Calculations on Ga_Sn in Ca₂SnO₄ in #74 (1 out of 4) with DFT-HSE06 (remark: doubtful: it includes the strain energy of another functional's geometry) yield an energy of substitution of 2.8 eV.

Calculations on CoPd5HfGe4 in Amm2 with HISS yield a calculated Eg of 0.0 eV.

Calculations on the (010) surface of CaMg2Rh in Pnma (11.7 Å film) with DFT-PBEsol yield a surface energy of 0.9 J m-2.

With HISS, we obtain for the (11-20) MgSc₂Pd₄Sn surface in #166 (t_film = 9.1 Å) (remark: doubtful: it includes the strain energy of another functional's geometry) a surface energy of 1.3 J m-2.

With DFT-HSE06, we obtain for Hg_Mg in MgRh₂Si in #123 (1 out of 8) a density of states within about 0.4 eV of the Fermi energy of 0.223 states/eV per atom.

Calculations on V_In⁰ (site 2 of 6) in In₃AlAs₄ in #8 (relative to the pure elements, supercell of 48 atoms) with MACE-MPA-0 (machine-learned potential) yield a formation enthalpy of 2.3 eV.

Calculations on La₄Ti₃O₁₂ in #148 with DFT-HSE06 yield a lattice parameter a of 5.544 Å and a cell parameter along the c axis of 26.16 Å. In experiments on La4Ti3O12 (R-3), a = 5.561, c = 26.24 Å (neutron powder diffraction refinement).

Calculations on Fr₃KCl₄ in #65 with DD-RSH-CAM yield a calculated Eg of 7.7 eV.

Calculations on CdMg₃S₃Se in #38 with DFT-r2SCAN yield a direction-averaged hole mass mh (harmonic mean) of 0.544 m_0.

Calculations on the (100) surface of CaPtAl in P4/nmm (10.5 Å film) with DFT-PBEsol yield a calculated Eg of 0.0 eV.

Calculations on BeZn₃S₄ in #215 with DFT-HSE06 yield an electron effective mass m* of 0.24 m_0.

Calculations on the (010) Mg₅CdS₆ surface in #12 (t_film = 16.6 Å) with WC yield a CBM depth below vacuum of 3.3 eV.